* ZrCe$_{3}$O$_{8}$ [P4/mmm]: HSE cell volume per atom 12.5 Å3/atom
* CaPtSi3 [I4mm]: GGA-PBEsol cell volume per atom 17.4 Å3/atom
* BaZr(BO3)2 [R-3c]: r²SCAN cell volume per atom 13.2 Å3/atom [experiment: BaZr(BO3)2 (R3c): volume 13.07 Å³/atom (diffraction)]
* Sc$_{4}$GeS$_{2}$ [I4/mmm]: r²SCAN cell volume per atom 20.6 Å3/atom
* CuZrGeAs [P4/nmm]: r²SCAN cell volume per atom 16.6 Å3/atom
* Ni5B2 [C2/c]: r²SCAN cell volume per atom 9.1 Å3/atom
* CoTi$_{4}$Sb$_{2}$ [I4/mcm]: r2SCAN+rVV10 cell volume per atom 18.2 Å3/atom
* AgZr$_{3}$ [Pm$\bar{3}$m]: r²SCAN cell volume per atom 21.3 Å3/atom [experiment: AgZr3 (P4/mmm): volume 20.78 Å³/atom (diffraction)]
* AgFe [P4/mmm]: r²SCAN cell volume per atom 14.9 Å3/atom
* BiCdAs [P1]: r2SCAN+rVV10 cell volume per atom 27.4 Å3/atom
* CdCN$_{2}$ [R$\bar{3}$m]: r2SCANh cell volume per atom 13.2 Å3/atom [experiment: volume 13.10 Å³/atom (diffraction)]
* Mg2HgZnSe4 [I-42m]: HSE cell volume per atom 26.2 Å3/atom
* Sb$_{2}$SiTe$_{4}$ [R$\bar{3}$m]: vdW-DF3-opt2 cell volume per atom 30.2 Å3/atom
* CuCdAlS3 [Cm]: HSE cell volume per atom 20.8 Å3/atom
* MoSn$_{2}$O$_{5}$ [P2$_{1}$/c]: r2SCAN+rVV10 cell volume per atom 16.3 Å3/atom
* SnHfSc [P6$_{3}$/mmc]: r²SCAN cell volume per atom 21.6 Å3/atom